DFT results

tetragonal VInO4 in I4_1/a, #88; PET-MAD-S 1.6 (machine-learned potential) (remark: without LO-TO splitting); highest Γ-point phonon frequency 822 cm^-1 [experiment: VInO4 (Cmcm): highest zone-centre phonon 918 cm⁻¹ (Raman)]